Simulation summary

Within r2SCAN, S on the P site (site 1 of 2) in trigonal Al₆P₅N (No. 157) (1/15 substitution) (remark: doubtful) is found to have a substitution energy E_sub of 0.14 eV. Within PBEsol, a neutral Co antisite on the Al site in B2 cobalt aluminide (No. 221) (32-atom supercell, Al-rich conditions) is found to have a formation energy E_f of 3.30 eV. Within LDA, Zr4TaNbW2C8 (P-1) is found to have a density of electronic states g(E) within roughly 0.4 eV on either side of the Fermi level of 0.321 states/eV per atom. Within PBE, a neutral B antisite on the Ni site in tetragonal yttrium nickel borocarbide (No. 139) (30-atom supercell) is found to have an average nearest-neighbor outward relaxation at the defect site of -0.157 Å and a largest displacement magnitude among host-lattice atoms of 0.173 Å. Within LDA, a neutral Ni vacancy in tetragonal NiTiSi₂ (No. 123) (32-atom supercell) is found to have a density of electronic states g(E) within roughly 0.4 eV on either side of the Fermi level of 0.461 states/eV per atom. Within PBE, cubic boron arsenide (No. 216) is found to have a volume per atom of 13.9 A^3/atom. Measurements on it find a volume of 13.63 Å³/atom (diffraction). monoclinic ordered Hf₀.₅Ti₀.₅O₂ (No. 11) was studied in LDA+U, where its volume per atom equals 18.3 A^3/atom. Within PBE, the δ-tungsten mononitride (112̄0) surface (film thickness 7.1 Å) is found to have a surface energy per unit area of 1.82 J/m^2. Within SevenNet-l3i5 (machine-learned potential), La4O2Se3S (Pmc21) is found to have a heat of formation of -2.61 eV per atom. A neutral O vacancy (next to 1 Mg and 2 Si) in MgSiO3 (C2/m) (30-atom cell) was studied in HSE06@PBE, where its theoretical largest gap near EF equals 3.401 eV and its theoretical occupied-unoccupied gap equals 3.401 eV. In experiments on undoped MgSiO3 (enstatite, Pbca), the band gap is 8.8 eV (300 K, normal-incidence specular reflectance). A neutral Mo vacancy in hexagonal NbMoS₄ (No. 187) ((0001)-oriented, in-plane biaxial strain of -1.2%, supercell size 24 atoms) was studied in PBE+D3(BJ), where its average nearest-neighbor outward relaxation at the defect site equals 0.024 Å and its largest displacement magnitude among host-lattice atoms equals 0.048 Å. LiBi7SbInTe14 (Pm) was studied in PBE+D3(BJ), where its average nearest-neighbor distance around Bi (CN = 6) equals 3.151 Å and its average nearest-neighbor distance around Sb (CN = 6) equals 3.100 Å. Within LDA, Cd on the Al site in zinc-blende aluminum phosphide (No. 216) (1/16 substitution) is found to have a theoretical largest gap near EF of 1.433 eV and a theoretical occupied-unoccupied gap of 0.000 eV. In the lab, undoped AlP (F-43m) shows a band gap of 2.45 eV (300 K). A 2D form of monoclinic PtSnS₂Se₂ (No. 10) (2 layers thick) was studied in optB86b-vdW, where its valence band maximum below the vacuum level equals 5.77 eV. Within PBE+D3(BJ), monoclinic CaBa₂B₂O₆ (No. 12) (remark: doubtful: it includes the strain energy of another functional's geometry) is found to have a heat of formation of -2.94 eV per atom. Within r2SCAN, the tetragonal ordered Rb₀.₅Na₀.₅F (110) surface (No. 123) (film thickness 7.9 Å) is found to have an electron affinity of 0.54 eV. tetragonal ordered Hf₀.₅Zr₀.₅N (No. 141) was studied in PET-OMat-S (machine-learned potential), where its B0 equals 244 GPa. Within revPBE, a neutral Mg antisite on the Cd site in tetragonal ordered Mg₀.₅Cd₀.₅F₂ (No. 123) (24-atom supercell) is found to have a theoretical largest gap near EF of 4.286 eV and a theoretical occupied-unoccupied gap of 4.286 eV. The (11-20) surface of MgZnSSe (P3m1) (6.0 Å film) was studied in HSE06@PBE, where its theoretical bandgap energy equals 3.68 eV. Within PBE, BaTaO3 (Pm-3m) is found to have a B0 of 177 GPa. The (100) surface of TiSi (Cmmm) (10.9 Å film) was studied in PBE, where its electron work function equals 3.87 eV. NbGe2 (I4/mmm) was studied in PBE, where its volume per atom equals 16.8 A^3/atom. TiSe (Pnma) was studied in r2SCAN (remark: doubtful: it includes the strain energy of another functional's geometry), where its heat of formation equals -1.26 eV per atom. Experiment gives TiSe (phase not stated) a formation enthalpy of -222 kJ/mol, or -1.15 eV/atom (298.15 K, provisional value, uncertainty 42 kJ/mol, phase homogeneity range uncertain, calorimetry). Within PBE, the (010) surface of CuSe2 (Pnnm) (12.5 Å film) is found to have a surface energy per unit area of 0.13 J/m^2.